Calculated properties

When KAgC₂N₂ in R-3m, rhombohedral is calculated with DFT (r2SCAN), the V/N is 23 A^3/atom. Experimentally, KAgC2N2 (P-31c) has a volume of 23.02 Å³/atom (diffraction).

When BiInS3 in R3m is calculated with PET-OMat-S+D3(BJ) (machine-learned potential), the V/N is 24 A^3/atom.

We ran DFT-PBEsol on Co₅Ni₃Pt₂ in Amm2, orthorhombic and found that its V/N is 12 A^3/atom.

We ran MACE-MPA-0 (machine-learned potential) on AuAs₃O₈ in C2/m, monoclinic and found that its V/N is 15 A^3/atom.

We ran DFT (LDA) on CO₂ (carbon dioxide) in Pbcn, orthorhombic (P = 1.5 GPa) and found that its V/N is 11 A^3/atom. When CO2 (Pa-3) at ambient pressure is measured, the volume is 14.82 Å³/atom (150 K, diffraction).

We ran SevenNet-0 (machine-learned potential) on CeNi₂Al₃ in P6/mmm, hexagonal and found that its V/N is 16 A^3/atom.

We ran SG4 on Sr₅Bi₂OSe in P4/mmm, tetragonal and found that its V/N is 31 A^3/atom.

We ran DFT (r2SCAN) on Cu₆InSn in P-6m2, hexagonal ((0001) biaxial strain, ε = +1.5%) and found that its V/N is 14 A^3/atom.

When NiW₃ in Fm-3m, cubic is calculated with PET-OMat-S (machine-learned potential), the V/N is 15 A^3/atom.

We ran MACE-MPA-0 (machine-learned potential) on wurtzite-derived beta-copper(I) gallium oxide ((010) biaxial strain, ε = -1.6%) and found that its V/N is 12 A^3/atom. As measured, unstrained CuGaO2 (Pna21) has a volume of 11.90 Å³/atom (293 K, diffraction).

We ran OFR2 on NiZn2Ga in P63/mmc and found that its V/N is 13 A^3/atom.

We ran r²SCAN+rVV10 on HfSnS4 in P-3m1 and found that its V/N is 23 A^3/atom.

We ran DFT-PBEsol on NiZnC₄N₄ in P4₂/mcm, tetragonal (P = 9 GPa) and found that its V/N is 13 A^3/atom.

We ran DFT (r2SCAN) on VRh in P4/mmm, tetragonal (uniaxially strained by -1% along [100]) and found that its V/N is 13 A^3/atom. In the lab, unstrained VRh (P4/mmm) shows a volume of 13.58 Å³/atom (diffraction).

We ran MS1 on rock-salt HgO in Fm-3m (at 4 GPa) and found that its V/N is 14 A^3/atom. In experiments on HgO (Imm2) at ambient pressure, the volume is 16.13 Å³/atom (diffraction).

When VSnO₂ in R-3m, rhombohedral is calculated with MACE-MPA-0 (machine-learned potential), the V/N is 14 A^3/atom.

When NaVN2 in Fd-3m is calculated with SCAN+rVV10, the V/N is 17 A^3/atom.

When Sc₂Al₂GaN₅ in R-3m, rhombohedral is calculated with PBEsol0, the V/N is 10 A^3/atom.

When Y₈Te₃ in R-3m, rhombohedral is calculated with DFT-PBEsol, the V/N is 31 A^3/atom.

We ran HSE12 on Pd6AuAl2 in Fmmm and found that its V/N is 15 A^3/atom.

When SiC (carborundum) in P3m1, trigonal is calculated with DFT (r2SCAN), the V/N is 11 A^3/atom. In the lab, SiC (R3m) shows a volume of 10.35 Å³/atom (diffraction).

When Mg₆SeS₂Te₃ in P31m, trigonal ((0001) biaxial strain, ε = +1%) is calculated with MACE-MPA-0+D3(BJ) (machine-learned potential), the V/N is 28 A^3/atom.

When BaMgAg₅P₂ in P4/mmm, tetragonal is calculated with DFT-PBEsol, the V/N is 19 A^3/atom.

We ran BEEF-vdW on A15 V₃Al ((001) biaxial strain, ε = +1%) and found that its V/N is 14 A^3/atom.

We ran MACE-MPA-0 (machine-learned potential) on FePt₆Ag in P4/mmm, tetragonal and found that its V/N is 15 A^3/atom.

When C₆H₁₀Cl₄N₄Pt in P-1, triclinic (P = 2 GPa) is calculated with PET-OMat-S+D3(BJ) (machine-learned potential), the V/N is 11 A^3/atom. When C6H10Cl4N4Pt (P-1) at ambient pressure is measured, the volume is 12.15 Å³/atom (293 K, diffraction).

We ran SevenNet-0 (machine-learned potential) on Fe₇Pt in I4/mmm, tetragonal and found that its V/N is 12 A^3/atom.

When orthorhombic Ti₃Sn ((001) biaxial strain, ε = -1.5%) is calculated with r²SCAN+D3(BJ), the V/N is 17 A^3/atom.

We ran DFT (r2SCAN) on C3Si7 in Cm and found that its V/N is 14 A^3/atom.

When W₄Ag in I4/m, tetragonal is calculated with r²SCAN+SOC, the V/N is 16 A^3/atom.

When ZnMn₂TiO₆ in R3, rhombohedral ((0001) biaxial strain, ε = -1.5%) is calculated with DFT-PBEsol, the V/N is 10 A^3/atom.

We ran DFT (r2SCAN) on Mg₃Zn₂STe₄ in R3m, rhombohedral and found that its V/N is 30 A^3/atom.